WC run on FePb (#191), moments aligned in the same direction finished: density of states within about 0.2 eV of the Fermi energy = 0.697 states/eV per atom, spin polarization around the Fermi energy = -28.73 %, maximum local spin moment = 2.490 Bohr magnetons
r2SCAN+rVV10 run on Ge₂SeTe₃Zn₂ (#156) finished: formation enthalpy = -0.14 eV per atom
PBEsol run on CuFeGa₂ (#123) finished: density of states within about 0.2 eV of the Fermi energy = 0.565 states/eV per atom, mean Fermi velocity ⟨v_F⟩ = 4.131 10⁵ m/s, spin polarization around the Fermi energy = -37.32 %, maximum local spin moment = 1.537 Bohr magnetons
PBEsol+DMFT run on FePt2Pd (Pmmm), on the lattice of FePt2Ni finished: calculated band gap = 0.00 eV
PBEsol+DMFT run on Ba₂O₆RuTi (#123), P4/mmm-type order, 67% pairs of dissimilar atoms finished: maximum dynamically screened moment of a d shell in the paramagnetic state = 1.197 Bohr magnetons, largest instantaneous d-shell magnetic moment = 1.845 Bohr magnetons, quasiparticle mass enhancement 1/Z = 2.634
PBEsol run on Mn₂Sc (#227) finished: formation enthalpy = -0.16 eV per atom
PBEsol run on B₂O₆PdSi (#148) finished: formation enthalpy = -1.98 eV per atom
r2SCAN run on BrGaO₃Sr₂ (#129), under an applied pressure of 9 GPa finished: V/N = 15.1 Å³ per atom
PET-OMat-S (machine-learned potential) run on CoNi₄Ru₂Si₄ (#156) (remark: without LO-TO splitting) finished: highest phonon wavenumber at q = 0 (without LO–TO splitting) = 393 1/cm
DSH run on 3R β-CCuNS, under uniaxial strain of +0.8% in the [11-20] direction finished: calculated lowest direct bandgap = 4.823 eV [measured: CCuNS (rhombohedral beta-CCuNS, R3m): smallest direct gap = 3.84 eV (film, UV-vis absorption)]
r2SCAN run on As₂La₂Ni₂SiSn (#99), under biaxial strain of -0.5% in the (001) plane finished: cell parameter a = 4.187 Å, cell parameter along the c axis = 9.838 Å, density = 6.661 g/cc, average nearest-neighbor distance = 2.571 Å, shortest Sn nearest-neighbour distance = 2.507 Å, longest Sn–X distance (X = first-shell neighbor) = 2.642 Å
r2SCAN run on BiGeSe₂Y₄ (#74), under an applied pressure of 0.5 GPa finished: cell parameter a = 8.389 Å, b = 8.420 Å, cell parameter along the c axis = 11.89 Å, density = 6.286 g/cc, average nearest-neighbor distance = 2.930 Å, shortest Se nearest-neighbour distance = 2.920 Å
PBEsol run on BaO₄Sr (#12), under an applied pressure of 4 GPa finished: longest Ba–X distance (X = first-shell neighbor) = 2.680 Å, ΔV/V_0 = -6.953 %
PET-MAD-S 1.6 (machine-learned potential) run on MoSSe, sheet finished: average in-plane Young's modulus of the sheet = 106.9 N/m
PBEsol run on In4GeSb2Se (I-42m) finished: V/N = 32.0 Å³ per atom
HSE06 run on MoNi₃ (#166) finished: calculated band gap = 0.00 eV
DD-RSH-CAM run on hexachlorobenzene (C₆Cl₆) finished: calculated band gap = 6.50 eV
LDA run on Br₂I₂Se₃W₂ (#1) finished: density of states within about 0.4 eV of the Fermi energy = 0.593 states/eV per atom
SCAN+rVV10 run on BiF₆Ti (#148), under uniaxial strain of +1.5% in the [0001] direction finished: density of states within about 0.2 eV of the Fermi energy = 0.646 states/eV per atom, spin polarization around the Fermi energy = 100 %, maximum local spin moment = 0.894 Bohr magnetons
HSE06 run on Hg₆Mg₂S₅Se₃ (#156) finished: calculated lowest direct bandgap = 0.411 eV
MACE-MPA-0 (machine-learned potential) run on HfIrLiSi (#216) finished: V/N = 14.6 Å³ per atom
PBEsol run on Fe₆InSb (#123) finished: cell parameter a = 3.741 Å, cell parameter along the c axis = 7.499 Å, density = 9.047 g/cc, average nearest-neighbor distance = 2.645 Å, shortest Fe nearest-neighbour distance = 2.645 Å, longest Fe–X distance (X = first-shell neighbor) = 2.651 Å
PBEsol run on CoRu₅W₂ (#38) finished: density of states within about 0.2 eV of the Fermi energy = 0.904 states/eV per atom, VRH shear modulus G = 180.2 GPa, Hill Young's modulus E_H = 458.2 GPa, Poisson's ratio (Hill) = 0.271, polycrystalline longitudinal sound velocity = 6.324 km s⁻¹, transverse acoustic velocity v_T in polycrystalline form = 3.543 km s⁻¹
SevenNet-0+D3(BJ) (machine-learned potential) run on BrCN (#160) finished: V/N = 21.9 Å³ per atom
r2SCAN run on Ba₂In₉SrZn₃ (#42) finished: formation enthalpy = -0.46 eV per atom
MS1 run on BiGa₂Sb (#115), P-4m2-type order, 33% pairs of dissimilar atoms (remark: doubtful: it includes the strain energy of another functional's geometry) finished: energy difference ΔE with respect to the P-4m2 arrangement having 17% dissimilar-atom pairs = 0.689 meV/atom
HSE06 run on AuIn₅Y₃ (#189) finished: calculated band gap = 0.00 eV
r2SCAN run on As₂Bi₂Ni₂Pd₂Zr₃ (#6) finished: average distance from the As site to the atoms in its nearest-neighbour shell = 2.528 Å
HSE06 run on Sr2CdSeO6 (Fm-3m) finished: Poisson's ratio (Hill) = 0.307, polycrystalline longitudinal sound velocity = 6.049 km s⁻¹, transverse acoustic velocity v_T in polycrystalline form = 3.192 km s⁻¹, Debye temperature Θ_D from the average sound velocity = 454.6 K
HSE06 run on Cu₃Se₂Tl (#12) finished: calculated band gap = 0.93 eV
r2SCAN run on NiPt₂Si₃Zr₃ (#156) finished: V/N = 18.1 Å³ per atom
r2SCAN run on Np₂Pt₂Tl (#127) (remark: not the ground state) finished: net magnetic moment μ = 1.53 μB per atom